We ran PBEsol on MoWN2 (#187) (-1% biaxial strain in the (0001) plane) and found that its average volume per atom is 9.9 A^3/atom.

In the lab, CdS (phase not stated) shows a band gap of 2.4 eV (direct, bulk). When CdS (P63mc) is calculated with HSE06, the calculated energy band gap is 2.13 eV.

We ran PET-MAD-S 1.6+D3(BJ) (machine-learned potential) on a two-dimensional structure of MoSe2 (remark: without LO-TO splitting) and found that its maximum zone-center phonon frequency (no LO-TO splitting) is 354 cm⁻¹.

Measurements on SiO2 (P42/mnm) find an optical gap of 8.75 eV (single crystal, 290 K, optical absorption threshold). We ran PBEsol on alpha-quartz SiO2 (#152) and found that its calculated E_g^dir is 5.939 eV.

We ran r2SCAN on Al2PAs (#160) and found that its reciprocal of the direction-averaged inverse hole effective mass is 0.306 m_0.

When WGeSi (Pm) (+2% biaxial strain in the (001) plane, other dimensions held) is calculated with PET-OMAD-S (machine-learned potential), the strain energy is 16.78 meV atom⁻¹ and the half-trace of the in-plane stress tensor (compression negative) is 9.114 GPa.

We ran PBE on Sc2GaAlN4 (#160) (at 9 GPa) and found that its static dielectric constant is 39.7.

Experimentally, AlP (F-43m) has a bulk modulus of 95 GPa. When zinc-blende AlP is calculated with SevenNet-l3i5 (machine-learned potential), the B_0 is 86 GPa.

We ran PBEsol on ilmenite AgSbO3 (remark: doubtful: the cell is unstable against strain in DFT) and found that its C11 is 201.7 GPa, its C12 is 115.2 GPa, its C13 is 72.94 GPa, its C33 is 104.9 GPa and its C44 is -9.65 GPa.

When BaPbAl4Te8 (#89) is calculated with PBE, the conduction-band effective mass is 0.30 m_0.

We ran mBJ on CaZrO3 (#99) and found that its conduction-band effective mass is 0.83 m_0.

We ran rev-vdW-DF2 on Mo2SeTe3 (P3m1) (+2.4% biaxial strain in the (0001) plane, other dimensions held) and found that its conduction-band effective mass is 0.75 m_0.

We ran SevenNet-l3i5 (machine-learned potential) on Pd2Ni2GeSi3 (#6) and found that its average volume per atom is 14.0 A^3/atom.

We ran PBEsol on a two-dimensional structure of VSnSe4 (-0.5% uniaxial strain in its plane, at right angles to a shortest lattice vector) (remark: doubtful) and found that its spin polarisation near the Fermi level is 51.71 % and its largest atomic spin magnetic moment is 0.850 μ_B.

When MoN (#139) is calculated with r2SCAN+rVV10, the N(E) within ~0.2 eV of E_F is 0.469 states/eV per atom.

When natroxalate (NaCO2) (-0.5% uniaxial strain along [010]) is calculated with PBEsol (remark: doubtful), the reciprocal of the direction-averaged inverse hole effective mass is 5.635 m_0.